Computed values

With r2SCAN, with independent particles, we obtain for Ba2IrO6Si (Fm-3m, cubic) a thin-film extinction coefficient (k) at λ = 248 nm of 0.52 and a Re(ñ) of the film at 248 nm of 2.18.
Calculations on Ba3MnO9Ta2 (P-3m1, trigonal) with r2SCAN yield a ΔHf of -3.16 eV/atom.
Calculations on a (010)-oriented Lu5SbTe5 surface (C2/m, monoclinic) with r2SCAN yield a work function φ of 3.31 eV.
Calculations on LiTe4Y3 (I4/mmm, tetragonal) with r2SCAN+rVV10 yield a ΔHf of -1.55 eV/atom.
Calculations on Bi6IrO12 (R-3) with PBEsol yield a net spin moment of 0.00 μB/atom.
With HSE06, we obtain for BaCuSeF (P4/nmm) a computed direct gap Eg^dir of 2.61 eV, a crystallographic density Dx of 6.00 g/cm3 and a formation energy with respect to competing phases of -22 meV per atom. In the lab, it shows a band gap of 3.0 eV (optical measurement).
With r2SCAN+rVV10, we obtain for Hg4SeS3 (P-43m) a net spin moment of 0.00 μB/atom.
Calculations on C2CrLiO6 (R-3, rhombohedral) (temperature: 300, grain: 20) with Boltzmann equation in PET-OMat, on a structure that the potential relaxed and DFT didn't yield an average phonon broadening relative to mode frequency at 300 K from the BTE with a machine-learning force field of 5.09 %, a MLIP-BTE fraction of phonon thermal conductivity arising from intermode tunneling at 300 K of 5.33 %, a 4ph share of the total scattering rate of heat-carrying phonons at 300 K (phonon BTE with an ML potential) of 15.6 % and a phonon mean free path at 50% cumulative lattice thermal conductivity at 300 K (BTE, machine-learning potential) of 17.2 nm.
With BSE on r2SCAN, we obtain for Na2Y2B2TeO10 (P21/c) a X-ray linear dichroism (XLD) at the oxygen K edge of 3.81 Mb and a Bethe-Salpeter exciton binding energy Eb of the first O 1s absorption peak of 2.3 eV.
With HSE06, we obtain for SrGa2O4 (P63) (temperature: 300) a HSE06 BTE lattice thermal conductivity κL in the best-conducting direction at 300 K of 1.04 W m-1 K-1, an average lattice thermal conductivity without isotope scattering at 300 K from the Boltzmann transport equation using HSE06 of 1.03 W m-1 K-1, a 4ph share of the total scattering rate of heat-carrying phonons at 300 K (HSE06 phonon BTE) of 24.8 %, a phonon MFP at 50% of cumulative κL at 300 K from the HSE06 Boltzmann transport equation of 2.7 nm, a HSE06 lattice thermal conductivity in the a direction at 300 K from the phonon BTE of 1.02 W m-1 K-1 and a BTE-calculated LTC along the b axis at 300 K using HSE06 of 1.02 W m-1 K-1.
Calculations on ordered Mg0.75Hg0.25Se (I-42m, tetragonal) with r2SCAN+rVV10 yield a ΔHf of -1.14 eV/atom.
With LDA, we obtain for Al3Ir (P63/mmc, hexagonal) a shear modulus of elasticity of 52 GPa and a Young's modulus (Y) of 142 GPa.